Relaxed structures from a DFT study of interstitial Ru in CdTe (F-43m)

They can include metastable forms and reference structures, such as a clean host or a free molecule. Learned potentials proposed many of the starting structures, and made any amorphous part.

A periodic cell (Cd27RuTe27, charge +2, atomic moments summing to 1.7 μB), relaxed in r2SCAN+rVV10 with forces of up to 0.14 eV/Å left:
55
Lattice="9.7754 0 -9.7754 0 9.7754 -9.7754 9.7754 9.7754 0" pbc="T T T"
Te 14.705 14.656 -17.98
Te 11.414 11.424 -17.92
Te 17.914 17.812 -17.92
Cd 16.305 13.079 -16.303
Te 11.465 8.162 -14.69
Te 14.692 11.431 -14.689
Te 11.398 14.67 -14.748
Te 17.985 14.657 -14.714
Te 8.138 11.374 -14.558
Te 14.149 17.375 -14.144
Cd 6.752 6.516 -13.014
Cd 9.872 9.744 -13.028
Cd 13.066 12.983 -13.042
Ru 12.623 15.873 -12.612
Te 14.684 8.162 -11.464
Te 11.433 4.891 -11.437
Te 8.214 8.188 -11.374
Te 4.921 11.432 -11.39
Te 11.413 11.435 -11.411
Te 17.925 11.421 -11.426
Te 8.169 14.646 -11.422
Te 14.764 14.677 -11.387
Te 11.379 17.99 -11.378
Cd 13.027 9.741 -9.861
Cd 13.032 3.285 -9.799
Cd 9.81 6.486 -9.803
Cd 6.544 9.803 -9.787
Cd 9.758 13.027 -9.765
Cd 9.66 0.074 -9.659
Cd 6.551 3.162 -9.662
Cd 3.28 6.55 -9.684
Te 8.15 4.898 -8.152
Te 4.919 8.182 -8.158
Te 11.37 8.187 -8.206
Te 11.42 14.644 -8.181
Te 8.134 11.416 -8.143
Te 14.569 11.364 -8.136
Cd 6.855 0.317 -6.84
Cd 13.011 6.518 -6.74
Cd 9.666 3.176 -6.539
Cd 3.258 3.321 -6.485
Cd 0.104 6.519 -6.5
Cd 6.529 6.555 -6.533
Cd 3.29 9.816 -6.532
Cd 9.773 9.805 -6.544
Te 4.91 4.915 -4.918
Te 8.157 8.171 -4.92
Te 11.392 11.428 -4.935
Cd 0.033 3.284 -3.266
Cd 6.472 3.323 -3.255
Cd 3.282 6.528 -3.281
Cd 9.692 6.547 -3.273
Cd 6.536 9.807 -3.29
Cd 3.231 0.181 -3.234
Cd 6.492 6.516 -0.098

A periodic cell (Cd27RuTe27, charge +2, atomic moments summing to 3.3 μB), relaxed in r2SCAN+rVV10 with forces of up to 0.10 eV/Å left:
55
Lattice="9.7754 0 -9.7754 0 9.7754 -9.7754 9.7754 9.7754 0" pbc="T T T"
Te 14.717 14.602 -18.032
Te 11.423 11.434 -17.866
Te 17.856 17.857 -17.878
Te 11.409 8.119 -14.673
Te 14.685 11.386 -14.709
Te 17.966 14.609 -14.738
Te 11.502 14.724 -14.71
Te 8.112 11.352 -14.611
Te 14.542 17.76 -14.602
Cd 6.707 6.513 -13.093
Cd 13.049 12.936 -13.069
Cd 9.808 9.744 -13.037
Ru 12.863 16.274 -12.781
Te 14.705 14.661 -11.462
Te 11.403 4.856 -11.442
Te 8.165 8.14 -11.395
Te 14.652 8.119 -11.444
Te 4.897 11.375 -11.403
Te 11.399 11.407 -11.432
Te 17.859 11.417 -11.44
Te 8.178 14.636 -11.446
Te 11.327 18.031 -11.36
Cd 9.791 6.475 -9.82
Cd 6.517 9.756 -9.776
Cd 13.03 9.761 -9.847
Cd 9.759 13.012 -9.789
Cd 3.246 6.534 -9.733
Cd 6.565 3.167 -9.625
Cd 9.541 0.209 -9.542
Te 4.886 8.134 -8.154
Te 11.365 8.162 -8.225
Te 8.142 11.377 -8.175
Te 11.406 14.634 -8.197
Te 8.147 4.912 -8.128
Te 14.591 11.35 -8.126
Cd 13.067 6.513 -6.793
Cd 9.755 9.761 -6.55
Cd 6.524 13.024 -6.564
Cd 6.504 0.026 -6.515
Cd 9.668 3.204 -6.509
Cd 0.055 6.507 -6.54
Cd 6.481 6.52 -6.495
Cd 3.258 9.744 -6.506
Cd 13.003 13.052 -6.509
Te 4.876 4.857 -4.902
Te 8.142 8.136 -4.911
Te 11.369 11.382 -4.928
Cd 3.259 0.109 -3.29
Cd 6.486 3.272 -3.254
Cd 3.259 6.496 -3.284
Cd 9.729 6.531 -3.275
Cd 6.492 9.745 -3.284
Cd 9.782 13.025 -3.27
Cd 6.534 6.515 -0.091
Cd 3.235 3.243 -0.05

A periodic cell (Cd27RuTe27, charge +4), relaxed in r2SCAN+rVV10 with forces of up to 0.21 eV/Å left:
55
Lattice="9.7754 0 -9.7754 0 9.7754 -9.7754 9.7754 9.7754 0" pbc="T T T"
Te 11.478 11.359 -17.887
Te 14.663 14.66 -17.879
Te 17.93 17.804 -17.902
Cd 16.285 13.059 -16.254
Cd 13.049 9.716 -16.2
Te 14.69 11.384 -14.662
Te 11.419 8.093 -14.634
Te 8.154 11.35 -14.554
Te 17.947 14.617 -14.645
Te 11.475 14.752 -14.579
Te 14.656 17.897 -14.574
Ru 12.685 16.699 -13.366
Cd 9.826 3.291 -13.003
Cd 6.782 6.566 -13.008
Cd 9.852 9.708 -12.996
Cd 16.212 9.698 -13.025
Cd 13.011 12.828 -13.024
Cd 6.506 13.057 -12.986
Te 14.169 15.188 -11.883
Te 17.894 11.371 -11.487
Te 11.423 4.857 -11.377
Te 14.651 8.069 -11.404
Te 8.179 14.651 -11.394
Te 11.464 17.896 -11.404
Te 8.194 8.183 -11.306
Te 4.913 11.408 -11.342
Te 11.387 11.37 -11.348
Cd 13.045 3.292 -9.756
Cd 9.846 6.505 -9.796
Cd 13.036 9.691 -9.831
Cd 9.787 13.044 -9.757
Cd 6.542 9.807 -9.723
Cd 9.567 0.183 -9.583
Cd 3.258 6.572 -9.501
Cd 6.827 2.941 -9.444
Te 8.152 4.96 -8.116
Te 4.96 8.178 -8.073
Te 11.337 8.206 -8.15
Te 14.569 11.367 -8.144
Te 8.115 11.478 -8.147
Te 11.407 14.611 -8.11
Cd 6.699 0.174 -6.704
Cd 9.555 3.029 -6.702
Cd 13.017 6.607 -6.693
Cd 9.712 9.85 -6.555
Cd 0.055 6.469 -6.453
Cd 3.263 3.287 -6.448
Cd 6.463 6.492 -6.421
Te 8.111 8.2 -4.94
Te 11.348 11.417 -4.918
Te 4.89 4.842 -4.841
Cd 3.241 0.241 -3.258
Cd 9.579 6.603 -3.27
Cd 3.25 6.47 -3.248
Cd 6.489 6.476 -0.024

A periodic cell (Cd27RuTe27, charge +4, atomic moments summing to 1.7 μB), relaxed in r2SCAN+rVV10 with forces of up to 0.13 eV/Å left:
55
Lattice="9.7754 0 -9.7754 0 9.7754 -9.7754 9.7754 9.7754 0" pbc="T T T"
Te 11.497 11.412 -17.86
Te 14.693 14.648 -17.878
Te 17.899 17.911 -17.893
Te 11.397 8.049 -14.665
Te 14.751 11.205 -14.744
Te 17.907 14.621 -14.717
Te 14.608 17.917 -14.587
Te 8.172 11.4 -14.512
Te 11.623 14.697 -14.461
Cd 13.041 12.561 -13.088
Ru 12.85 16.581 -13.113
Cd 9.783 3.324 -13.039
Cd 6.734 6.534 -13.041
Cd 9.809 9.638 -13.024
Te 14.295 14.846 -11.831
Te 17.873 11.402 -11.493
Te 11.403 4.863 -11.404
Te 14.66 8.043 -11.399
Te 8.21 14.702 -11.387
Te 11.456 18.082 -11.409
Te 8.132 8.143 -11.329
Te 11.358 11.266 -11.345
Te 4.943 11.485 -11.346
Cd 13.042 3.337 -9.764
Cd 9.81 6.487 -9.809
Cd 13.036 9.633 -9.802
Cd 9.795 13.025 -9.807
Cd 6.524 16.276 -9.764
Cd 3.28 6.567 -9.698
Cd 6.53 9.832 -9.746
Cd 9.619 0.239 -9.599
Cd 6.775 2.945 -9.445
Te 4.945 8.128 -8.177
Te 8.168 11.435 -8.171
Te 11.399 14.681 -8.223
Te 8.153 4.929 -8.111
Te 11.333 8.137 -8.138
Te 14.523 11.368 -8.134
Cd 13.031 6.563 -6.667
Cd 6.671 0.252 -6.628
Cd 9.597 3.068 -6.644
Cd 3.22 3.374 -6.513
Cd 6.48 6.521 -6.463
Cd 3.241 9.626 -6.512
Cd 9.751 9.822 -6.538
Cd 6.507 12.973 -6.519
Cd 9.788 16.273 -6.537
Te 11.351 11.473 -4.95
Te 4.889 4.875 -4.889
Te 8.186 8.13 -4.936
Cd 3.312 0.341 -3.309
Cd 3.254 6.469 -3.259
Cd 6.521 3.375 -3.211
Cd 9.725 6.595 -3.241
Cd 6.516 9.619 -3.235

A periodic cell (Cd27RuTe27, atomic moments summing to 1.7 μB), relaxed in r2SCAN+rVV10 with forces of up to 0.11 eV/Å left:
55
Lattice="9.7754 0 -9.7754 0 9.7754 -9.7754 9.7754 9.7754 0" pbc="T T T"
Te 11.355 11.358 -17.963
Te 14.605 14.591 -18.024
Te 17.867 17.873 -17.981
Cd 16.171 13.103 -16.218
Cd 13.131 16.149 -16.194
Te 11.345 8.095 -14.692
Te 8.106 11.339 -14.684
Te 14.604 11.287 -14.728
Te 11.293 14.599 -14.721
Te 17.858 14.718 -14.614
Te 14.727 17.859 -14.597
Ru 15.197 15.159 -14.137
Cd 13.111 13.11 -13.171
Cd 9.918 9.916 -13.073
Cd 6.917 6.955 -12.644
Te 11.346 4.851 -11.457
Te 17.865 11.346 -11.456
Te 14.71 14.724 -11.477
Te 11.326 17.877 -11.457
Te 14.615 8.105 -11.435
Te 4.862 11.338 -11.446
Te 11.519 11.497 -11.412
Te 8.115 14.595 -11.432
Te 8.479 8.452 -11.076
Cd 16.241 13.005 -9.853
Cd 12.982 16.27 -9.861
Cd 13.018 9.761 -9.775
Cd 9.772 13.01 -9.786
Cd 9.92 6.464 -9.636
Cd 6.478 9.913 -9.641
Te 8.093 4.856 -8.211
Te 4.855 8.094 -8.216
Te 14.654 11.391 -8.157
Te 11.389 14.652 -8.166
Te 11.527 8.108 -8.031
Te 8.144 11.491 -8.043
Cd 9.678 3.202 -6.583
Cd 6.479 6.494 -6.56
Cd 3.19 9.688 -6.589
Cd 16.253 9.718 -6.552
Cd 9.704 16.265 -6.562
Cd 9.781 9.757 -6.543
Cd 13.005 13.021 -6.54
Te 4.864 4.859 -4.914
Te 8.113 8.108 -4.947
Te 11.392 11.384 -4.897
Cd 6.481 3.224 -3.292
Cd 3.224 6.492 -3.291
Cd 9.701 6.478 -3.298
Cd 6.477 9.716 -3.302
Cd 12.993 9.709 -3.292
Cd 9.699 12.997 -3.304
Cd 3.19 3.195 -0.09
Cd 6.479 6.474 -0.06
Cd 9.724 9.752 -0.035

A periodic cell (Cd27RuTe27, charge -2), relaxed in r2SCAN+rVV10:
55
Lattice="9.7754 0 -9.7754 0 9.7754 -9.7754 9.7754 9.7754 0" pbc="T T T"
Te 11.489 11.357 -17.968
Te 14.819 14.577 -18.011
Te 17.967 17.891 -17.961
Cd 9.835 12.993 -16.377
Cd 13.196 16.218 -16.346
Cd 16.308 19.495 -16.308
Cd 15.181 13.903 -15.202
Te 18.024 14.504 -14.899
Te 11.333 14.711 -14.773
Te 11.435 8.079 -14.715
Te 8.202 11.365 -14.726
Te 14.626 18.005 -14.635
Te 14.567 11.217 -14.526
Ru 13.636 15.388 -13.638
Cd 16.403 16.208 -13.325
Cd 9.804 9.721 -13.07
Cd 6.601 13.011 -13.061
Cd 12.943 12.978 -12.831
Te 8.137 8.074 -11.521
Te 17.957 11.361 -11.485
Te 8.263 14.615 -11.45
Te 11.429 4.848 -11.447
Te 14.719 8.071 -11.43
Te 4.984 11.394 -11.397
Te 11.43 17.937 -11.435
Te 11.343 11.292 -11.32
Te 14.841 14.886 -11.333
Cd 16.263 12.974 -9.905
Cd 9.777 6.524 -9.826
Cd 3.302 6.581 -9.777
Cd 13.06 9.679 -9.779
Cd 6.727 9.806 -9.767
Cd 3.328 13.053 -9.804
Cd 6.612 16.233 -9.842
Cd 9.689 12.904 -9.67
Te 8.16 4.799 -8.242
Te 4.99 8.154 -8.182
Te 14.699 11.348 -8.197
Te 11.472 14.612 -8.249
Te 11.45 8.058 -8.147
Te 7.974 11.526 -7.977
Cd 9.757 9.819 -6.702
Cd 6.588 6.47 -6.585
Cd 13.072 13.006 -6.569
Cd 9.859 16.239 -6.608
Cd 3.334 9.719 -6.548
Te 8.211 8.117 -4.982
Te 11.418 11.368 -4.966
Te 4.95 4.836 -4.935
Cd 3.305 6.476 -3.3
Cd 9.829 6.536 -3.314
Cd 6.587 9.681 -3.326
Cd 9.804 13.036 -3.337
Cd 3.278 0.105 -3.238
Cd 0.026 0.015 -0.028

A periodic cell (Cd27RuTe27, charge -1, atomic moments summing to 0.9 μB), relaxed in r2SCAN+rVV10:
55
Lattice="9.7754 0 -9.7754 0 9.7754 -9.7754 9.7754 9.7754 0" pbc="T T T"
Te 11.483 11.366 -17.961
Te 14.817 14.554 -18.03
Te 17.963 17.896 -17.952
Cd 13.167 16.232 -16.478
Cd 9.801 12.965 -16.378
Cd 16.317 19.487 -16.287
Cd 15.195 13.926 -15.241
Te 18.005 14.506 -14.863
Te 11.318 14.763 -14.819
Te 11.437 8.068 -14.718
Te 8.19 11.358 -14.696
Te 14.59 11.24 -14.564
Te 14.632 17.907 -14.63
Ru 13.594 15.405 -13.664
Cd 16.485 16.199 -13.212
Cd 9.834 9.725 -13.079
Cd 6.584 13.024 -13.051
Cd 12.963 12.935 -12.89
Te 11.435 4.833 -11.459
Te 8.171 8.115 -11.477
Te 17.959 11.359 -11.479
Te 14.722 8.064 -11.437
Te 4.981 11.371 -11.414
Te 8.255 14.613 -11.442
Te 11.43 17.945 -11.428
Te 11.355 11.319 -11.33
Te 14.824 14.822 -11.33
Cd 9.802 6.5 -9.842
Cd 3.29 6.584 -9.771
Cd 13.084 9.698 -9.809
Cd 3.322 13.023 -9.827
Cd 16.318 12.951 -9.842
Cd 6.62 16.246 -9.835
Cd 6.714 9.833 -9.742
Cd 9.688 12.908 -9.665
Te 8.171 4.83 -8.218
Te 11.429 8.103 -8.188
Te 4.984 8.155 -8.185
Te 14.7 11.333 -8.174
Te 11.464 14.614 -8.241
Te 7.975 11.549 -7.966
Cd 9.744 9.834 -6.692
Cd 6.569 6.488 -6.566
Cd 3.314 9.715 -6.553
Cd 13.07 13.015 -6.569
Cd 9.84 16.237 -6.604
Te 8.204 8.13 -4.975
Te 11.428 11.359 -4.973
Te 4.948 4.836 -4.936
Cd 3.284 0.081 -3.261
Cd 3.307 6.471 -3.303
Cd 9.797 6.557 -3.282
Cd 6.579 9.69 -3.31
Cd 9.813 13.011 -3.337
Cd 0.026 0.018 -0.018

A periodic cell (Cd27RuTe27, charge +1, atomic moments summing to 0.9 μB), relaxed in r2SCAN+rVV10 with forces of up to 0.17 eV/Å left:
55
Lattice="9.7754 0 -9.7754 0 9.7754 -9.7754 9.7754 9.7754 0" pbc="T T T"
Te 14.704 14.654 -17.988
Te 11.388 11.436 -17.898
Te 17.894 17.813 -17.897
Cd 16.312 13.077 -16.313
Te 11.461 8.165 -14.693
Te 14.716 11.39 -14.717
Te 11.43 14.622 -14.746
Te 17.993 14.653 -14.715
Te 8.132 11.371 -14.558
Te 14.076 17.329 -14.061
Cd 13.107 12.969 -13.081
Cd 9.785 3.266 -13.021
Cd 6.715 6.504 -13.023
Cd 9.864 9.747 -13.017
Ru 12.568 15.789 -12.557
Te 14.689 8.165 -11.464
Te 11.429 4.89 -11.435
Te 8.206 8.174 -11.382
Te 11.425 11.438 -11.422
Te 17.907 11.431 -11.381
Te 4.923 11.45 -11.395
Te 14.777 14.607 -11.431
Te 8.2 14.674 -11.443
Te 11.336 18.079 -11.368
Cd 13.019 9.743 -9.859
Cd 13.017 3.27 -9.784
Cd 9.796 6.484 -9.793
Cd 3.272 6.593 -9.809
Cd 6.538 9.802 -9.792
Cd 9.774 13.044 -9.772
Cd 6.502 3.223 -9.663
Cd 9.669 0.051 -9.649
Te 4.905 8.159 -8.19
Te 11.382 8.171 -8.202
Te 8.15 11.413 -8.156
Te 11.447 14.68 -8.213
Te 8.15 4.889 -8.141
Te 14.563 11.363 -8.129
Cd 6.823 0.305 -6.812
Cd 13.026 6.512 -6.697
Cd 3.289 9.806 -6.566
Cd 9.684 3.23 -6.488
Cd 3.251 3.341 -6.501
Cd 0.109 6.508 -6.511
Cd 6.537 6.571 -6.547
Cd 9.786 9.802 -6.539
Te 4.917 4.923 -4.922
Te 8.174 8.16 -4.915
Te 11.394 11.453 -4.937
Cd 3.281 6.529 -3.282
Cd 9.787 6.593 -3.268
Cd 6.57 9.81 -3.283
Cd 3.219 0.178 -3.227
Cd 6.491 3.338 -3.247
Cd 6.504 6.507 -0.103

A periodic cell (Cd27RuTe27, charge +1, atomic moments summing to 2.6 μB), relaxed in r2SCAN+rVV10 with forces of up to 0.12 eV/Å left:
55
Lattice="9.7754 0 -9.7754 0 9.7754 -9.7754 9.7754 9.7754 0" pbc="T T T"
Te 14.726 14.628 -18.004
Te 11.4 11.396 -17.89
Te 17.837 17.857 -17.839
Cd 16.291 13.041 -16.288
Cd 16.18 19.444 -16.178
Te 11.436 14.683 -14.841
Te 11.427 8.143 -14.672
Te 14.666 11.41 -14.668
Te 17.997 14.635 -14.725
Te 8.065 11.31 -14.611
Te 14.467 17.714 -14.47
Cd 6.753 6.545 -13.062
Cd 13.056 13.079 -13.055
Cd 9.772 3.259 -13.005
Cd 9.841 9.794 -13.031
Cd 9.827 16.337 -13.034
Ru 12.726 16.014 -12.73
Te 11.412 4.878 -11.418
Te 14.671 8.141 -11.433
Te 8.215 8.189 -11.37
Te 17.892 11.395 -11.401
Te 4.944 11.463 -11.375
Te 11.431 11.464 -11.434
Te 8.224 14.681 -11.439
Te 14.834 14.675 -11.431
Te 11.4 18.123 -11.397
Cd 13.001 3.259 -9.774
Cd 9.779 6.474 -9.778
Cd 3.264 6.56 -9.825
Cd 6.52 9.781 -9.765
Cd 13.036 9.795 -9.845
Cd 9.766 13.025 -9.762
Cd 9.613 0.06 -9.607
Cd 6.513 3.146 -9.638
Te 4.891 8.133 -8.169
Te 11.374 8.188 -8.221
Te 11.439 14.682 -8.225
Te 8.136 4.87 -8.131
Te 14.611 11.311 -8.069
Te 8.145 11.4 -8.141
Cd 13.072 6.545 -6.761
Cd 9.648 3.148 -6.5
Cd 3.261 3.324 -6.541
Cd 0.079 6.52 -6.546
Cd 6.521 6.543 -6.516
Cd 3.29 9.772 -6.518
Cd 9.778 9.779 -6.518
Te 4.9 4.894 -4.9
Te 8.171 8.135 -4.892
Te 11.38 11.464 -4.944
Cd 3.281 0.227 -3.276
Cd 6.541 3.324 -3.256
Cd 3.269 6.518 -3.271
Cd 6.521 9.774 -3.289
Cd 6.548 6.521 -0.079

A periodic cell (Cd27RuTe27, charge +3, atomic moments summing to 0.8 μB), relaxed in r2SCAN+rVV10 with forces of up to 0.18 eV/Å left:
55
Lattice="9.7754 0 -9.7754 0 9.7754 -9.7754 9.7754 9.7754 0" pbc="T T T"
Cd 13.056 13.035 -19.524
Te 11.453 11.391 -17.867
Te 14.662 14.65 -17.884
Te 17.93 17.853 -17.901
Cd 16.287 13.054 -16.252
Cd 13.038 9.727 -16.224
Te 14.696 11.364 -14.666
Te 11.416 8.101 -14.629
Te 8.177 11.387 -14.584
Te 17.944 14.628 -14.643
Te 11.415 14.655 -14.639
Te 14.67 17.932 -14.606
Ru 12.615 16.704 -13.429
Cd 9.825 3.3 -13.005
Cd 6.726 6.57 -13.018
Cd 9.823 9.724 -13.002
Cd 12.998 12.819 -13.046
Cd 6.515 13.028 -12.981
Te 14.117 15.184 -11.93
Te 17.898 11.375 -11.489
Te 11.437 4.852 -11.369
Te 14.66 8.069 -11.389
Te 4.903 11.385 -11.358
Te 8.164 14.644 -11.387
Te 11.437 17.93 -11.375
Te 8.186 8.17 -11.32
Te 11.383 11.362 -11.345
Cd 9.84 6.506 -9.797
Cd 13.029 9.69 -9.818
Cd 9.793 13.05 -9.753
Cd 6.508 16.257 -9.769
Cd 6.536 9.795 -9.727
Cd 9.637 0.174 -9.632
Cd 3.253 6.568 -9.546
Cd 6.845 2.927 -9.431
Te 8.142 4.96 -8.128
Te 4.945 8.166 -8.078
Te 11.354 8.177 -8.137
Te 14.57 11.372 -8.145
Te 8.118 11.465 -8.148
Te 11.411 14.621 -8.102
Cd 6.66 0.172 -6.641
Cd 9.677 3.199 -6.59
Cd 13.047 6.591 -6.64
Cd 9.715 9.832 -6.555
Cd 0.038 6.491 -6.464
Cd 3.268 3.29 -6.445
Cd 6.47 6.497 -6.43
Te 8.135 8.171 -4.92
Te 11.347 11.417 -4.92
Te 4.901 4.843 -4.832
Cd 3.228 0.199 -3.268
Cd 6.451 9.688 -3.252
Cd 3.256 6.478 -3.245
Cd 9.632 6.582 -3.232

A periodic cell (Cd27RuTe27, charge +2, atomic moments summing to 3.3 μB), relaxed in r2SCAN+rVV10:
55
Lattice="9.7754 0 -9.7754 0 9.7754 -9.7754 9.7754 9.7754 0" pbc="T T T"
Te 14.663 14.711 -17.893
Te 17.921 17.943 -17.895
Te 11.351 11.51 -17.849
Cd 16.269 13.076 -16.278
Cd 19.532 16.301 -16.29
Cd 13.021 9.783 -16.236
Te 11.366 8.158 -14.677
Te 14.661 11.396 -14.687
Te 17.914 14.666 -14.667
Te 8.098 11.415 -14.644
Te 11.414 14.726 -14.612
Te 14.662 17.92 -14.639
Cd 12.991 12.979 -13.061
Cd 12.997 6.583 -13.017
Cd 9.767 9.804 -13.029
Cd 16.253 9.8 -13.004
Cd 19.516 13.058 -13.03
Cd 16.287 16.281 -13.04
Te 14.721 14.529 -11.477
Te 11.368 4.91 -11.429
Te 8.132 8.134 -11.435
Te 14.637 8.16 -11.4
Te 11.378 11.394 -11.401
Te 17.946 11.372 -11.409
Te 4.912 11.463 -11.41
Te 8.157 14.725 -11.347
Te 11.521 17.877 -11.263
Cd 13.019 3.422 -9.766
Cd 9.784 6.564 -9.785
Cd 16.265 6.594 -9.751
Cd 6.598 9.762 -9.773
Cd 13.005 9.781 -9.773
Ru 3.159 10.075 -9.799
Cd 9.731 12.985 -9.782
Cd 16.301 12.953 -9.761
Cd 13.017 15.91 -9.796
Cd 9.745 0.018 -9.745
Te 4.688 8.152 -8.339
Te 8.055 4.96 -8.207
Te 11.376 8.161 -8.14
Te 8.095 11.405 -8.12
Te 14.635 11.382 -8.142
Te 11.325 14.55 -8.081
Cd 6.478 6.585 -6.517
Cd 13.015 6.581 -6.518
Cd 9.773 9.806 -6.525
Cd 16.255 9.792 -6.516
Cd 13.014 12.962 -6.488
Cd 9.547 3.534 -6.339
Te 4.795 4.951 -4.942
Te 8.097 8.202 -4.906
Te 11.369 11.382 -4.838
Cd 6.619 3.521 -3.399
Cd 9.698 6.579 -3.287
Cd 13.027 9.778 -3.292

A periodic cell (Cd27RuTe27, charge +1, atomic moments summing to 2.6 μB), relaxed in r2SCAN+rVV10:
55
Lattice="9.7754 0 -9.7754 0 9.7754 -9.7754 9.7754 9.7754 0" pbc="T T T"
Cd 16.372 16.376 -19.458
Te 11.458 11.436 -17.889
Te 14.739 14.679 -17.925
Te 17.804 18.255 -17.766
Cd 19.501 16.351 -16.391
Cd 9.76 13.01 -16.271
Cd 13.061 16.265 -16.307
Te 11.399 8.081 -14.728
Te 14.721 11.35 -14.696
Te 11.461 14.593 -14.687
Te 17.941 14.687 -14.745
Te 8.12 11.463 -14.554
Te 14.543 17.894 -14.543
Cd 6.562 6.511 -13.065
Cd 9.743 9.678 -13.094
Cd 13.087 12.973 -13.066
Cd 9.814 16.21 -13.116
Cd 9.739 3.319 -13.043
Cd 13.007 6.534 -13.017
Te 11.521 11.194 -11.524
Te 14.721 14.601 -11.466
Te 11.398 4.874 -11.403
Te 8.145 8.101 -11.394
Te 14.716 8.07 -11.397
Te 17.902 11.422 -11.442
Te 4.857 11.381 -11.335
Te 8.311 14.575 -11.32
Te 11.287 17.828 -11.273
Cd 9.851 12.659 -9.869
Cd 6.519 3.237 -9.751
Cd 3.389 6.451 -9.814
Cd 9.77 6.482 -9.757
Cd 6.497 9.709 -9.768
Cd 9.748 0.167 -9.724
Cd 13.048 3.327 -9.746
Cd 13.087 9.67 -9.743
Ru 9.457 16.403 -9.507
Te 11.318 14.594 -8.356
Te 8.143 4.843 -8.129
Te 4.88 8.085 -8.123
Te 11.403 8.09 -8.129
Te 8.142 11.295 -8.133
Te 14.541 11.471 -8.138
Cd 6.515 6.467 -6.504
Cd 9.763 9.688 -6.489
Cd 3.267 9.758 -6.509
Cd 6.553 13.01 -6.539
Cd 12.914 13.092 -6.462
Cd 6.212 0.246 -6.233
Te 4.843 4.877 -4.871
Te 8.134 8.066 -4.856
Te 11.323 11.384 -4.872
Cd 3.172 0.067 -3.186
Cd 6.431 3.311 -3.171
Cd 6.525 9.739 -3.243

A periodic cell (Cd27RuTe27, charge +1, atomic moments summing to 2.6 μB), relaxed in r2SCAN+rVV10 with forces of up to 0.12 eV/Å left:
55
Lattice="9.7754 0 -9.7754 0 9.7754 -9.7754 9.7754 9.7754 0" pbc="T T T"
Cd 10.242 10.27 -19.139
Te 17.976 17.958 -17.99
Te 14.795 14.753 -17.904
Te 11.797 11.726 -17.56
Te 11.398 8.119 -14.689
Te 8.121 11.324 -14.739
Te 17.931 14.677 -14.667
Te 14.639 17.902 -14.675
Te 14.787 11.411 -14.566
Te 11.442 14.711 -14.595
Cd 9.744 9.741 -13.067
Cd 13.044 13.004 -13.024
Cd 16.272 16.286 -13.046
Te 14.605 8.109 -11.456
Te 11.364 11.366 -11.458
Te 8.071 14.547 -11.486
Te 11.408 4.841 -11.391
Te 8.13 8.113 -11.425
Te 4.821 11.324 -11.44
Te 14.639 14.664 -11.41
Te 11.301 17.926 -11.377
Te 17.976 11.398 -11.347
Cd 9.745 6.489 -9.802
Cd 6.486 9.739 -9.81
Cd 12.956 9.736 -9.824
Cd 9.716 12.973 -9.829
Cd 16.209 13.028 -9.756
Cd 3.45 13.167 -9.814
Cd 12.967 16.26 -9.771
Te 8.139 4.825 -8.171
Te 4.851 8.101 -8.183
Te 11.37 8.092 -8.174
Te 8.095 11.358 -8.184
Te 14.578 11.357 -8.202
Te 11.334 14.595 -8.203
Cd 6.454 6.438 -6.578
Cd 9.712 9.72 -6.578
Cd 16.203 9.763 -6.583
Cd 12.962 13.001 -6.557
Cd 9.8 16.276 -6.556
Cd 13.029 6.517 -6.549
Cd 6.556 13.032 -6.513
Cd 9.733 3.366 -6.386
Cd 3.438 9.704 -6.357
Te 11.323 11.353 -4.951
Te 4.834 4.813 -4.937
Te 8.087 8.07 -4.949
Cd 6.442 3.146 -3.343
Cd 0.032 3.274 -3.302
Cd 3.218 6.452 -3.305
Cd 9.685 6.482 -3.27
Cd 12.947 9.758 -3.327
Cd 6.589 9.705 -3.201
Ru 8.691 8.721 -1.052
Cd 6.561 6.548 -0.118

A periodic cell (Cd27RuTe27, atomic moments summing to 1.8 μB), relaxed in r2SCAN+rVV10 with forces of up to 0.35 eV/Å left:
55
Lattice="9.7754 0 -9.7754 0 9.7754 -9.7754 9.7754 9.7754 0" pbc="T T T"
Te 11.368 11.377 -17.893
Te 14.615 14.67 -17.914
Te 17.919 17.929 -17.936
Cd 9.784 6.546 -16.296
Cd 13.061 9.802 -16.283
Cd 9.659 12.779 -16.159
Te 11.147 14.771 -14.794
Te 11.419 8.155 -14.662
Te 14.692 11.441 -14.687
Te 17.927 14.673 -14.691
Te 14.614 17.879 -14.696
Te 8.019 11.237 -14.53
Cd 13.039 13.281 -13.251
Cd 6.529 6.554 -13.067
Cd 12.99 6.565 -12.955
Cd 9.818 9.736 -12.956
Cd 6.433 12.961 -12.949
Cd 9.663 16.177 -12.815
Te 14.826 8.198 -11.572
Te 11.445 11.576 -11.575
Te 11.371 4.89 -11.376
Te 8.155 8.102 -11.375
Te 17.934 11.448 -11.432
Te 14.689 14.69 -11.428
Te 11.37 17.892 -11.408
Te 4.795 11.311 -11.336
Te 8.024 14.547 -11.262
Cd 13.445 10.206 -10.167
Cd 6.749 3.522 -9.767
Cd 3.266 6.53 -9.793
Cd 6.529 9.741 -9.756
Cd 19.537 9.8 -9.807
Cd 12.984 3.266 -9.745
Cd 9.891 6.627 -9.724
Cd 16.226 6.564 -9.739
Cd 9.808 12.984 -9.735
Te 11.716 8.528 -8.498
Te 14.839 11.589 -8.179
Te 11.405 14.665 -8.156
Te 4.877 8.111 -8.12
Te 8.147 11.363 -8.132
Te 8.273 5 -7.852
Ru 10.213 6.943 -6.98
Cd 12.966 6.642 -6.671
Cd 9.854 9.723 -6.627
Cd 16.224 9.74 -6.555
Cd 6.531 13.067 -6.565
Cd 12.985 12.988 -6.549
Cd 6.273 6.406 -6.396
Te 8.245 7.899 -4.999
Te 11.361 11.361 -4.915
Te 4.728 4.769 -4.759
Cd 6.737 9.804 -3.474
Cd 0.025 3.288 -3.293
Cd 12.995 9.747 -3.295
